Simulation summary

WSnCs$_4$Cl$_{12}$ [P4/mmm, #123] was studied in DFT (PBEsol), where its average volume per atom equals 29.8 Å^3/atom.

Within MACE-MPA-0+D3(BJ) (machine-learned potential), TiSiC2 [P3m1] is found to have an average volume per atom of 11.3 Å^3/atom.

Within AM05, zinc-blende SnGe (remark: without LO-TO splitting) is found to have a highest Γ-point phonon frequency of 235 cm-1.

Within PET-OMAD-S (machine-learned potential), TiSiO4 [P-6m2] is found to have an average volume per atom of 20.5 Å^3/atom.

NiAs-type nickel bismuthide [P6$_3$/mmc, #194] (-2% uniaxial strain along [0001]) was studied in optB88-vdW, where its average volume per atom equals 19.8 Å^3/atom.

Within DFT (PBEsol), half-Heusler MnPdSb is found to have a D$_{calc}$ of 8.204 g/cc, an average nearest-neighbor distance of 2.650 angstrom, a cell parameter a of 6.120 angstrom and an avg. NN distance at the Pd site (8 neighbors) of 2.650 angstrom. Measurements on it find a = 6.285 Å.

GaFeLa$_2$O$_6$ [P4/mmm, #123] was studied in DFT (PBE) (remark: doubtful: it includes the strain energy of another functional's geometry), where its formation energy per atom equals -2.47 eV atom⁻¹.

Within PBE+U, V$_3$AgF$_{10}$ [Fdd2, #43] is found to have a formation energy per atom of -2.94 eV atom⁻¹.

Within PBE+D3(BJ), VPtTe4 [C2/m] is found to have a DOS within ~0.2 eV of E$_F$ of 0.543 states/eV per atom, a spin polarisation of the electronic states near the Fermi level of 43.59 % and a largest single-site spin moment (m$_{max}$) of 1.442 μ_B.

Mn$_2$NdBP [Cmcm, #63] was studied in DFT (PBE), where its cell parameter a equals 3.859 angstrom, its b lattice parameter equals 10.65 angstrom and its cell length c equals 7.026 angstrom.

Within PET-OMat-S (machine-learned potential), CrMoW$_2$N$_4$ [P3m1, #156] (remark: without LO-TO splitting) is found to have a highest Γ-point phonon frequency of 610 cm-1.

ZnHg$_2$CdS$_4$ [Amm2, #38] (+3% biaxial strain in the (100) plane) was studied in PET-OMAD-S+D3(BJ) (machine-learned potential), where its strain energy E$_s$ equals 12.49 meV per atom and its average in-plane stress (σ$_{xx}$ + σ$_{yy}$)/2 (tensile > 0) equals 2.970 GPa.

Within DFT (PBEsol), a two-dimensional crystal of Sn$_2$VS$_6$ (-1% biaxial strain in its plane) (remark: doubtful) is found to have a DOS within ~0.2 eV of E$_F$ of 0.431 states/eV per atom, a strain energy E$_s$ of 2.203 meV per atom and a mean in-plane 2D stress (positive = tensile) of -0.930 N/m.

Al$_2$Nb [Fddd, #70] was studied in MACE-MPA-0 (machine-learned potential), where its formation energy per atom equals -0.27 eV atom⁻¹.

Within GFN1-xTB (tight binding), a sheet of WMo3S8 (+4.5% uniaxial strain along a shortest lattice vector) is found to have an average electron effective mass of 0.51 mₑ.

MgSiAs2 [R-3m] was studied in DFT (PBEsol), where its average volume per atom equals 18.7 Å^3/atom.

Ba$_2$AlTaO$_6$ (barium aluminum tantalate) [Fm-3m, #225] was studied in r2SCAN meta-GGA (remark: doubtful), where its direction-averaged hole mass m$_h$ (harmonic mean) equals 1.229 mₑ.

SnPbAu$_2$O$_4$ [P-3m1, #164] (at 2.5 GPa) was studied in MACE-MPA-0 (machine-learned potential), where its average volume per atom equals 16.6 Å^3/atom.

A two-dimensional crystal of Sb$_2$Te$_3$ (diantimony tritelluride) (+0.5% biaxial strain in its plane) was studied in PBE+D3(BJ), where its conduction band minimum below the vacuum level equals 4.23 eV.

Within DFT (PBE), Zn$_4$CdS$_5$ [R3m, #160] (+2.4% biaxial strain in the (10-10) plane) is found to have a computed E$_g$^dir of 1.403 eV. Experiment gives Zn4CdS5 (alloy, F-43m) a band gap of 3.25 eV (film, 190 nm, optical absorption).

NbIn$_2$SbO$_8$ [Cm, #8] was studied in DFT (PBEsol), where its static dielectric constant ε$_0$ equals 30.5.

W3MoO12 [P4] (-1% biaxial strain in the (001) plane) was studied in HSE06@PBE, where its computed band-gap energy equals 2.45 eV.

GaAlO3 [R3c] (-3% uniaxial strain along [0001]) was studied in DFT (PBEsol), where its average electron effective mass equals 0.34 mₑ.

Within DFT (PBEsol), SnPbSTe [R3m, #160] is found to have an average volume per atom of 28.0 Å^3/atom.